Computed values

Crystal, Space group, Case, Theory, Remark, Result, lab value
As4BiLa5, "I4/mmm, #139", -2% strain applied along the [110] axis, DFT-r2SCAN, -, lattice constant a 4.417 Å; unit-cell edge length c 31.50 Å; ρ_calc 6.504 g/cm^3; mean nearest-neighbor separation 3.071 Å; shortest Bi–X distance (X in the first shell) 3.087 Å; largest Bi–ligand distance in the first coordination shell 3.297 Å, -
ZnIn2Se4 (zinc indium selenide), "P-42m, #111", -, DFT-r2SCAN, -, hole effective mass mh* harmonically averaged over directions 0.339 m₀; Voigt–Reuss–Hill shear modulus 21.51 GPa; Hill Young's modulus EH 54.83 GPa; C11 57.95 GPa; C12 32.27 GPa, -
ScSbTe3, Cmc21, -, rev-vdW-DF2, -, hole effective mass mh* harmonically averaged over directions 0.268 m₀, -
Ta3B2, P4/mbm, -1.5% biaxial strain in the (110) plane, SG4, -, volume 12.2 Å³/atom, -
C8H5ClN4, "P-1, #2", -, r2SCAN+D4, -, volume 11.1 Å³/atom, "volume 11.48 Å³/atom (187 K, diffraction)"
Al4As3In2P3, "P3m1, #156", -, DFT-HSE06, -, computed band gap Eg 1.48 eV, -
CuBi2S4, C2/m, -, MACE-MPA-0 (machine-learned potential), without LO-TO splitting, highest-frequency Γ mode without LO–TO splitting 304 cm^-1, -
ZrTaSnS6 (zirconium tantalum tin sulfide), "Cm, #8", -, DFT-HSE06, doubtful: it includes the strain energy of another functional's geometry, heat of formation -1.05 eV atom⁻¹, -
LiVSe2, R3m, -0.75% biaxial strain in the (0001) plane, DFT-HSE06, doubtful, hole effective mass mh* harmonically averaged over directions 0.647 m₀, -
Ba2PbS3 (barium lead sulfide), "P-3m1, #164", "P-3m1-type order, 17% pairs of dissimilar atoms", DFT (LDA), doubtful: it includes the strain energy of another functional's geometry, heat of formation -1.65 eV atom⁻¹, -
intermetallic VRh8, "I4/mmm, #139", -, GFN1-xTB (tight binding), -, volume 13.4 Å³/atom, -
CdZn6Se7 (cadmium zinc selenide), "R3m, #160", (0001) in-plane biaxial strain of +0.75%, DFT-PBEsol, -, hole effective mass mh* harmonically averaged over directions 0.329 m₀; ΔE vs. the undeformed cell 0.961 meV per atom; average in-plane stress (tensile positive) 0.880 GPa, -
PbAgTeF, P4/nmm, -, SevenNet-l3i5 (machine-learned potential), -, C44 0.36 GPa; Poisson's ratio (Voigt–Reuss–Hill average) 0.449; polycrystalline longitudinal elastic wave velocity vl 2.437 km s⁻¹; transverse elastic wave velocity in the polycrystal 0.740 km s⁻¹; Debye temperature from elastic wave velocities 87.59 K, -
intermetallic NbAu2, "P6/mmm, #191", "(11-20)-plane biaxial strain: -4.5%, cell clamped out of plane", rev-vdW-DF2, doubtful, ⟨vF⟩ 6.020 10⁵ m/s, -
Cd2HfZrN4 (cadmium hafnium zirconium nitride), "Imma, #74", "Imma-type order, 62% pairs of dissimilar atoms", PET-OMAD-S (machine-learned potential), -, Voigt–Reuss–Hill shear modulus 84.97 GPa; Hill Young's modulus EH 222.9 GPa; maximum phonon frequency at Γ (simulation cell) 611.8 cm^-1; ΔE vs. P2/m order 98.40 meV per atom; Poisson's ratio (Voigt–Reuss–Hill average) 0.312; polycrystalline longitudinal elastic wave velocity vl 5.793 km s⁻¹, -
In2Ga3P4Sb, Cm, "+2.4% uniaxial strain along [010], other dimensions held", DFT-HSE06, -, computed band gap Eg 1.39 eV, -
intermetallic WCoNi6, "P4/mmm, #123", -, DFT-PBEsol, -, lowest optical phonon frequency at Γ (imaginary shown as negative) 140.6 cm^-1, -
ScGe2 (scandium germanide), "C2/m, #12", -, DFT (LDA), -, volume 18.8 Å³/atom, -
rock-salt HfN, "Fm-3m, #225", -, CHGNet 0.3.0 (machine-learned potential), -, volume 11.6 Å³/atom, volume 11.53 Å³/atom (diffraction)
ZrTiPd2Cu2Al2, P-4m2, +0.75% uniaxial strain along [001], DFT-r2SCAN, -, N(E) within ~0.2 eV of EF 0.435 states/eV per atom; ΔE vs. the undeformed cell 0.242 meV per atom; stress along the uniaxial loading direction (positive for tension) 0.591 GPa, -
LaSeTeTl, "R3m, #160", -, DFT-r2SCAN, -, computed min. direct gap 2.338 eV, -
intermetallic HfIrCuIn, "F-43m, #216", -, PET-OMat-S (machine-learned potential), -, lowest optical phonon frequency at Γ (imaginary shown as negative) 87.37 cm^-1, -
Sn3HfS3Se5, P3m1, -, r2SCAN+rVV10, -, computed min. direct gap 1.360 eV, -
rhombohedral Bi2Se3, R-3m, -1% uniaxial strain along [11-20], rev-vdW-DF2, -, volume 28.9 Å³/atom, unstrained Bi2Se3 (R-3m): volume 28.38 Å³/atom (diffraction)